Calculations on MgZrAuAg (F-43m) with PBEsol (remark: without LO-TO splitting) yield a maximum zone-center phonon frequency (no LO-TO splitting) of 242 cm⁻¹.

Measurements on Si0.5Ge0.5 (diamond-type random alloy, Fd-3m) find a highest zone-centre phonon of 490 cm⁻¹ (film, 300 K, Raman scattering). Calculations on SiGe (Fmmm) (at 2 GPa) with Tersoff (force field) (remark: doubtful: it relaxed to a cell whose proportions differ from the given one's by over 8%; without LO-TO splitting) yield a maximum zone-center phonon frequency (no LO-TO splitting) of 546 cm⁻¹.

Calculations on Ti2PdZn (I4/mmm) with PBEsol (remark: without LO-TO splitting) yield a maximum zone-center phonon frequency (no LO-TO splitting) of 291 cm⁻¹.

With PBEsol, we obtain for ZrTa5C6 (P-3m1) (remark: without LO-TO splitting) a maximum zone-center phonon frequency (no LO-TO splitting) of 679 cm⁻¹.

Calculations on Mn2As (P4/nmm) (ε = +3% along [100], all other strain components zero) with PET-OMat-S (machine-learned potential) (remark: without LO-TO splitting) yield a maximum zone-center phonon frequency (no LO-TO splitting) of 291 cm⁻¹.

Calculations on HfAu (P4/nmm) with PET-OMAD-S (machine-learned potential) (remark: without LO-TO splitting) yield a maximum zone-center phonon frequency (no LO-TO splitting) of 152 cm⁻¹.

With SevenNet-0 (machine-learned potential), we obtain for Gd3CsNa2S6 (C2/m) (remark: without LO-TO splitting) a maximum zone-center phonon frequency (no LO-TO splitting) of 263 cm⁻¹.

With PBEsol, we obtain for SrCuO6I (P312) (remark: without LO-TO splitting) a maximum zone-center phonon frequency (no LO-TO splitting) of 680 cm⁻¹.

With PBEsol, we obtain for ZnSiN2 (P3m1) (remark: without LO-TO splitting) a maximum zone-center phonon frequency (no LO-TO splitting) of 1005 cm⁻¹.

With r2SCAN, we obtain for TaPd (P4/nmm) (+3% biaxial strain in the (001) plane, other dimensions held) (remark: without LO-TO splitting) a maximum zone-center phonon frequency (no LO-TO splitting) of 176 cm⁻¹.

With PBEsol, we obtain for InGaSc2N4 (R3m) (in the InGaAl2N4 lattice) (remark: without LO-TO splitting) a maximum zone-center phonon frequency (no LO-TO splitting) of 811 cm⁻¹.

With GFN1-xTB (tight binding), we obtain for SiGe7 (P-4m2) (under uniaxial strain of -3% in the [110] direction) (remark: without LO-TO splitting) a maximum zone-center phonon frequency (no LO-TO splitting) of 319 cm⁻¹.

With r2SCAN, we obtain for Hg2Zn2SSe3 (R3m) (remark: without LO-TO splitting) a maximum zone-center phonon frequency (no LO-TO splitting) of 275 cm⁻¹.

With HSE06, we obtain for Al2InP3 (P6322) ((10-10) in-plane biaxial strain of -3.6%, no out-of-plane cell relaxation) (remark: without LO-TO splitting) a maximum zone-center phonon frequency (no LO-TO splitting) of 416 cm⁻¹.

With HSE06, we obtain for CdCo2P2 (I4/mmm) (biaxially strained by +0.75% in the (100) plane) (remark: without LO-TO splitting) a maximum zone-center phonon frequency (no LO-TO splitting) of 509 cm⁻¹.

Calculations on SrZnCdF6 (P312) (biaxially strained by +2% in the (0001) plane) with r2SCAN (remark: without LO-TO splitting) yield a maximum zone-center phonon frequency (no LO-TO splitting) of 423 cm⁻¹.

With PBEsol, we obtain for Ni7Ge (Fm-3m) (biaxially strained by +1.2% in the (001) plane) (remark: without LO-TO splitting) a maximum zone-center phonon frequency (no LO-TO splitting) of 310 cm⁻¹.

Calculations on Zr8LiPdAg2 (I4/mmm) (strained +3% in shear between [100] and [001]) with PBEsol (remark: without LO-TO splitting) yield a maximum zone-center phonon frequency (no LO-TO splitting) of 418 cm⁻¹.

Calculations on Sn2PbSi5 (P-42m) (under uniaxial strain of -2.25% in the [001] direction) with HSE06 (remark: without LO-TO splitting) yield a maximum zone-center phonon frequency (no LO-TO splitting) of 439 cm⁻¹.

With SevenNet-l3i5 (machine-learned potential), we obtain for TaPtCu4 (F-43m) (remark: without LO-TO splitting) a maximum zone-center phonon frequency (no LO-TO splitting) of 350 cm⁻¹.

With r2SCAN, we obtain for ScMgPt2Al (I-4m2) (remark: without LO-TO splitting) a maximum zone-center phonon frequency (no LO-TO splitting) of 407 cm⁻¹.

With HSEsol, we obtain for Co2Zn2Ge (P-3m1) (remark: without LO-TO splitting) a maximum zone-center phonon frequency (no LO-TO splitting) of 302 cm⁻¹.

Calculations on V2TiO5 (Cmcm) with PET-OMat-S (machine-learned potential) (remark: without LO-TO splitting) yield a maximum zone-center phonon frequency (no LO-TO splitting) of 719 cm⁻¹.

Calculations on Te2Se (R3m) (biaxially strained by -2.4% in the (0001) plane) with r2SCAN+D3(BJ) (remark: without LO-TO splitting) yield a maximum zone-center phonon frequency (no LO-TO splitting) of 216 cm⁻¹.

With PBEsol, we obtain for PtZn3 (P-6m2) (remark: without LO-TO splitting) a maximum zone-center phonon frequency (no LO-TO splitting) of 223 cm⁻¹.

Calculations on La2PtTe (R-3m) with PET-OMat-S (machine-learned potential) (remark: without LO-TO splitting) yield a maximum zone-center phonon frequency (no LO-TO splitting) of 135 cm⁻¹.

With SevenNet-l3i5 (machine-learned potential), we obtain for Cd7S4TeSe2 (Cm) (remark: without LO-TO splitting) a maximum zone-center phonon frequency (no LO-TO splitting) of 265 cm⁻¹.

Calculations on rock-salt ScS (Fm-3m) (ε = +3.6% along [110], all other strain components zero) with r2SCAN (remark: without LO-TO splitting) yield a maximum zone-center phonon frequency (no LO-TO splitting) of 318 cm⁻¹.

With PBEsol, we obtain for IrCu2Al (F-43m) (remark: without LO-TO splitting) a maximum zone-center phonon frequency (no LO-TO splitting) of 313 cm⁻¹.

With rVV10, we obtain for CBiO3 (R-3m) (remark: without LO-TO splitting) a maximum zone-center phonon frequency (no LO-TO splitting) of 1399 cm⁻¹.

As measured, unstrained Te (crystalline tellurium (helical chains), P3121) has a highest zone-centre phonon of 144 cm⁻¹ (Raman spectroscopy). With LDA, we obtain for Te (P3121) (+1.5% shear strain between [0001] and [1-100]) (remark: doubtful: it relaxed to a cell whose proportions differ from the given one's by over 8%; without LO-TO splitting) a maximum zone-center phonon frequency (no LO-TO splitting) of 126 cm⁻¹.

With r2SCAN, we obtain for Ra2LaMoO6 (Fm-3m) (remark: without LO-TO splitting) a maximum zone-center phonon frequency (no LO-TO splitting) of 751 cm⁻¹.